First-principles data

compound	space group	case	functional	V/N [Å³/atom]	experiment
NiAs-type NbS	P63/mmc	-	optPBE-vdW	16	volume = 15.42 Å³/atom (diffraction)
VTiSi2	Immm	-	DFT (PBEsol)	13	-
Sn2Pb3S2Se3	R3m	-	rev-vdW-DF2	28	-
ScVO4	Cmcm	-	DFT (r2SCAN)	13	ScVO4 (I41/amd): volume = 11.72 Å³/atom (diffraction)
ordered In0.5Ga0.5Sb0.5P0.5	P4/nmm	-	DFT (r2SCAN)	23	-
ZnRu2W	Fm-3m	5 GPa	vdW-DF3-opt1	14	-
VCsOCl4	C2	-	N12-SX	28	-
ordered In0.25Ga0.25Al0.5N	Amm2	-	PET-MAD-S 1.6 (machine-learned potential)	12	-
Nb3Cu	Cmmm	-	PET-OMAD-S (machine-learned potential)	16	-
InYI4	C2/m	-	r2SCAN+rVV10	43	-
Al2GaBN4	P3m1	-	hybrid DFT (HSE06)	10	-
TiS2	P42/mnm	4 GPa	hybrid DFT (HSE06)	19	TiS2 (C2/m) at ambient pressure: volume = 39.12 Å³/atom (diffraction)
Cd4BeSe2Te3	Imm2	-	PET-OMat-S (machine-learned potential)	31	-
FeMoWNb	Imm2	-	DFT (PBEsol)	15	-
MnGaGe	P4/nmm	-	MACE-MPA-0 (machine-learned potential)	15	-
LaLiSe2	R-3m	-	DFT (r2SCAN)	26	-